Computed values

Compound  Space group  System  Method  Remark  Result  lab value
trigonal In2AlAsSb2  P3m1, #156  -0.8% biaxial strain in the (0001) plane  MACE-MPA-0 (machine-learned potential)  -  cell volume per atom 31.2 Å3/atom  -
trigonal ordered Ga0.5Al0.5As  P3m1, #156  on the lattice of GaAlP2  DFT (PBEsol)  -  lowest zone-centre optic mode frequency (negative when imaginary) 37.98 cm-1  -
monoclinic ZnSnO3  C2/m, #12  -  SevenNet-0 (machine-learned potential)  -  E_f -1.56 eV per atom  -
orthorhombic SbB2N3  Cmc21, #36  -  PBE+D3(BJ)  -  density of electronic states g(E) within roughly 0.4 eV on either side of the Fermi level 0.180 states/eV per atom  -
trigonal Ga5AlN6  P31m, #157  -  PET-OMat-S (machine-learned potential)  -  cell volume per atom 11.6 Å3/atom  -
hexagonal ordered W0.5Mo0.5N  P-6m2, #187  P-6m2 order with 25% unlike pairs  DFT (PBE)  -  cell volume per atom 10.3 Å3/atom  -
L10 FeNi  -  +2% biaxial strain in the (001) plane, other dimensions held  PET-OMat-S (machine-learned potential)  -  lowest zone-centre optic mode frequency (negative when imaginary) 192.5 cm-1  -
orthorhombic KBiF4  Cmmm, #65  -  DFT (PBEsol)  without LO-TO splitting  maximum zone-center phonon frequency (no LO-TO splitting) 441 cm-1  -
orthorhombic MnFe6Pt  Cmmm, #65  at 3 GPa  DFT (PBE)  -  density of electronic states g(E) within roughly 0.2 eV on either side of the Fermi level 1.022 states/eV per atom; spin polarisation in the vicinity of the Fermi level 16.82 %; maximum spin magnetic moment on a single atom 2.469 μB  -
epsilon-InSe  P-6m2, #187  -1.6% biaxial strain in the (0001) plane  PBE+D3(BJ)  without LO-TO splitting  maximum zone-center phonon frequency (no LO-TO splitting) 229 cm-1  unstrained InSe (P-6m2): highest zone-centre phonon 226 cm⁻¹ (Raman scattering)
BeHgZn2Te4  I-42m  -  DFT (PBEsol)  -  effective mass of electrons 0.09 m_0  -
ScMnO3  R-3c  -  DFT (PBE)  -  cell volume per atom 10.7 Å3/atom  -